Calculated properties

Formula; Space group; experiment; Method; Result
P-phase NaNbO3; No. 57; volume 11.88 Å³/atom (diffraction); rev-vdW-DF2; average volume per atom 12.0 A^3/atom
zinc-blende AlAs; F-43m; bulk modulus 74 GPa (zincblende); PBE0; compression modulus 76 GPa
orthorhombic Bi2ZnB2O7; No. 32; -; HSE06+D3; high-frequency dielectric constant 4.07
anti-CdCl2-type Y2C; -; -; DFT-r2SCAN; energy required to separate the solid into free neutral atoms 5.71 eV atom⁻¹